DFT (PBEsol) predicts that Rb2Se5 (C2/m) has a volume of 30 Å³/atom. Measurements on Rb2Se5 (P212121) find a volume of 32.22 Å³/atom (diffraction). DFT (PBEsol) predicts that AgCd3Y4 (P4/mmm) has a volume of 25 Å³/atom.